First-principles data

Calculations on CdZn₃S₄ in I-42m with MS2 yield a calculated band gap of 2.11 eV. When Cd0.25Zn0.75S (alloy, P63mc) is measured, the band gap is 3.2 eV (film, optical absorption). Calculations on Sr₃Y₂Cu₂O₅Se₂ in I4/mmm (in the Sr₃Sc₂Cu₂O₅Se₂ lattice) with HSE06 yield a calculated band gap of 2.44 eV. Calculations on C₇H₇ClO₄ in P-1 (+4.5% biaxial strain parallel to (010), zero out-of-plane strain) with LDA yield a calculated band gap of 2.81 eV. Calculations on anatase TiO2 in I41/amd (+2% biaxial strain in the (001) plane, other dimensions held) with WC yield a calculated band gap of 1.99 eV. In experiments on unstrained TiO2 (anatase, I41/amd), the band gap is 3.2 eV (bulk value). Calculations on InPtAu₆ in I4/mmm with PBEsol yield a calculated band gap of 0.00 eV. With rev-vdW-DF2, we obtain for Pt₅PbP in P4/mmm (+1.2% equibiaxial strain in (110)) a calculated band gap of 0.00 eV. With HSE06+D3, we obtain for S in C2/c (under 2 GPa pressure) a calculated band gap of 3.03 eV. As measured, S (orthorhombic, Fddd) at ambient pressure has a band gap of 2.6 eV. With WC, we obtain for CoRuCuAl₂ in P4mm (shear strain of +3.6% between the [001] and [100] directions) a calculated band gap of 0.00 eV. With HSE06, we obtain for Nb₆InGa in Pm-3 a calculated band gap of 0.00 eV. With HSE06, we obtain for ScP in P-6m2 (ε_[11-20] = -3%, uniaxial) a calculated band gap of 0.00 eV. Experimentally, unstrained ScP (Fm-3m) has a band gap of 1.1 eV (p to d gap). With optB88-vdW, we obtain for fcc Ir in Fm-3m (shear strain of +4.5% between the [110] and [001] directions) a calculated band gap of 0.00 eV. Measurements on unstrained Ir (Fm-3m) find a band gap of 0 eV (a metal, no gap). With LDA, we obtain for TlGeS3 in P-31m a calculated band gap of 0.00 eV. Calculations on C₇H₈O₂Te in P-1 with HISS+SOC yield a calculated band gap of 3.12 eV. Calculations on Fe₃In₄ in C2/m (under 4 GPa pressure) with PBEsol yield a calculated band gap of 0.00 eV. With PBEsol+D3(BJ), we obtain for CSe in Pnma a calculated band gap of 2.74 eV. With HSE06, we obtain for NaAlSiSe₄ in I-4 (in the AgAlSiSe₄ lattice) a calculated band gap of 3.60 eV. Calculations on TiTaRe₃ in Fmm2 (under 10 GPa pressure) with MVS yield a calculated band gap of 0.00 eV. With BLYP, we obtain for BaAgPSe₄ in I-4 a calculated band gap of 1.72 eV. With HSEsol, we obtain for Sn3Sc6Te11Se in Cm a calculated band gap of 0.76 eV. Calculations on C₁₈H₁₀S₄ in P-1 (under 2 GPa pressure) with PBEsol+D3(BJ) yield a calculated band gap of 0.75 eV. Calculations on ScTi2NiO6 in R3 with HSE06 (remark: doubtful) yield a calculated band gap of 1.05 eV. Calculations on AlB2-type TaB₂ (+3% equibiaxial strain in (10-10)) with HSE06 yield a calculated band gap of 0.00 eV. In experiments on unstrained TaB2 (P6/mmm), the band gap is 0 eV (metallic, no gap). Calculations on V₃Co in Pm-3n (ε_[110] = +1%, uniaxial) with HSE03 yield a calculated band gap of 0.00 eV. Calculations on Rb₂ZnSnTe₄ in I-42m (in the Rb₂CdSnTe₄ lattice) with M11 yield a calculated band gap of 5.49 eV. Calculations on Ta₃Ti₂W₃ in Immm (ε_[001] = -0.8%, uniaxial) with r2SCAN+SOC yield a calculated band gap of 0.00 eV. With HISS, we obtain for TaCo₂ in Fd-3m a calculated band gap of 0.00 eV. With r2SCAN, we obtain for Ru₇Al in P-6m2 a calculated band gap of 0.00 eV. With r2SCAN, we obtain for Cu₂PbS₂Te in Imm2 (under 1 GPa pressure) (remark: doubtful: it relaxed to a cell whose proportions differ from the given one's by over 8%) a calculated band gap of 0.00 eV. With TPSSh, we obtain for GeAsSe in Pnna (ε_[100] = +4.5%, uniaxial) a calculated band gap of 1.99 eV. With HSE06, we obtain for Y2SeO6 in I-42m a calculated band gap of 5.71 eV. Calculations on Au₂AgCu₂Sn₂ in C2/m with LDA yield a calculated band gap of 0.00 eV. With PBEsol, we obtain for rhombohedral Ba₂BiTaO₆ (ε_[11-20] = -2.4%, uniaxial) (remark: doubtful: the cells may differ in a second way, such as a distortion that only some of them made, so their differences needn't come from the stated change) a calculated band gap of 2.32 eV. When Ba2BiTaO6 (R-3) is measured, the band gap is 3.2 eV (film, 40 nm, optical absorption).